Simulation summary

compound  symmetry  case  functional  remark  result  measured
trigonal Ca₃Al₃Si₂TaO₁₄  P321, No. 150  -  HSE  -  theoretical largest gap near EF 6.429 eV; theoretical energy gap between occupied and unoccupied states 6.429 eV  -
trigonal ordered Al₀.₇₅Ga₀.₂₅SF  P3m1, No. 156  -  PET-MAD-S 1.6+D3(BJ) (machine-learned potential)  -  bulk elastic modulus 38 GPa  -
monoclinic CaFeO₂Cl  C2/m, No. 12  -  GAM  not the ground state  theoretical largest gap near EF 0.457 eV; theoretical energy gap between occupied and unoccupied states 0.457 eV  -
1T-HfSe₂  P3̄m1, No. 164  -  r2SCAN+D3(BJ)  -  lattice constant a 3.751 Å; length of lattice vector c 6.210 Å  a = 3.75 Å (hexagonal)
BaB6  Pm-3m  La substituting for Ba, 1 in 8  r²SCAN  -  lattice constant a 4.250 Å; ⟨dNN⟩ (dopant site, 24-fold coordination) 3.112 Å; per-atom volume change ΔV/V0 -1.235 %  -
hexagonal Cu₅Si(101̄0) surface  P6̄2m, No. 189  3.8 Å film  DFT-LDA  doubtful: it includes the strain energy of another functional's geometry  surface energy γ 1.90 J/m2  -
C40 MoSi₂  -  Si-site Ru (Ru(Si)), 1 in 18  SCAN+rVV10  doubtful: it includes the strain energy of another functional's geometry  ΔE_sub 1.98 eV  -
ScRu2Ga2  P4/mbm  -  MACE-MPA-0 (machine-learned potential)  -  lowest zone-center optical phonon frequency (negative if imaginary) 18.59 1/cm  -
SrAuBi  P63mc  -  HSEsol+SOC  doubtful: the k-points may have missed a band edge, or a crossing of bands  theoretical bandgap energy 0.42 eV  -
Ni2SeS3  -  Te substituting for Se in a sheet, 1 in 6  GAM  -  theoretical energy gap between occupied and unoccupied states 0.170 eV  -
Ti2MoC2Si  P63mc  neutral Si-on-C antisite (next to 3 Mo and 3 Ti), 48-atom cell  r2SCAN+D3(BJ)  -  near-Fermi-level density of states (DOS, window half-width ≈ 0.4 eV) 0.305 states/eV per atom  -
monoclinic TiSn₂TaSe₈  C2/m, No. 12  neutral Sn-on-Se antisite (Sn(Se)) (site 3 of 4), 24-atom cell, from the pure elements  r2SCAN+D3(BJ)  -  formation energy E_f 1.59 eV  -
tetragonal Sr₂Cu₃Ga₄Ge  P4̄m2, No. 115  Ge-site Al (Al(Ge)), 1 in 4  r²SCAN  -  lattice constant a 4.242 Å; length of lattice vector c 10.63 Å; ⟨dNN⟩ (dopant site, 4-fold coordination) 2.597 Å; per-atom volume change ΔV/V0 0.047 %  -
LaPtSn  P31m  -  HSE  -  near-Fermi-level density of states (DOS, window half-width ≈ 0.4 eV) 0.251 states/eV per atom  -
TaSn  -  (001)-oriented film, about 11 Å thick, with Pb for the outermost Sn  GGA-PBEsol  -  mean nearest-neighbour distance 2.748 Å; thickness d from the bottommost to the topmost atom 9.838 Å; minimum distance d_min from a substitution site to any atom in the rest of the slab 2.827 Å  -
orthorhombic CuPSe(001) surface  Pnma, No. 62  10.7 Å film  MACE-MPA-0 (machine-learned potential)  -  surface energy γ 0.77 J/m2  -
tetragonal Sc₂HfCu(110) surface  P4/mmm, No. 123  8.9 Å film  r²SCAN  -  near-Fermi-level density of states (DOS, window half-width ≈ 0.2 eV) 1.124 states/eV per atom  -
monoclinic PbSn₄Se₅  C2/m, No. 12  neutral interstitial H (Hᵢ), 30-atom cell, from the pure elements  PET-MAD-S 1.6 (machine-learned potential)  -  formation energy E_f 1.16 eV  -
CrAlF6  P-31c  -  GGA-PBEsol  -  theoretical largest gap near EF 2.000 eV; theoretical energy gap between occupied and unoccupied states 2.000 eV  -
TaW₆  -  (101̄0)-oriented film, about 10 Å thick ({541} on the underlying cubic axes)  HSE  -  theoretical bandgap energy 0.00 eV  -
orthorhombic Ag₂TlAsS₄(010) surface  I222, No. 23  10.1 Å film  GGA-PBEsol  -  VBM depth below vacuum 5.16 eV  -
L12 VIr₃  -  vanadium-site Fe (Fe(V)), 1 in 8  r²SCAN  -  lattice constant a 3.810 Å; ⟨dNN⟩ (dopant site, 12-fold coordination) 2.713 Å; per-atom volume change ΔV/V0 0.022 %  -
AgGe2As3  Cc  (010) surface, 18.3 Å film  vdW-DF-cx  doubtful  workfunction 4.70 eV  -
orthorhombic CuGeO3  Pmma  -  rVV10  not the ground state  lattice constant a 8.329 Å; unit-cell edge length b 2.998 Å; length of lattice vector c 4.944 Å; mass per unit volume 4.955 g/cm3; mean nearest-neighbour distance 1.825 Å; average layer spacing d_avg 4.944 Å  a = 8.47, b = 2.941, c = 4.81 Å (diffraction, on the paper's own axes), density = 5.11 g/cm³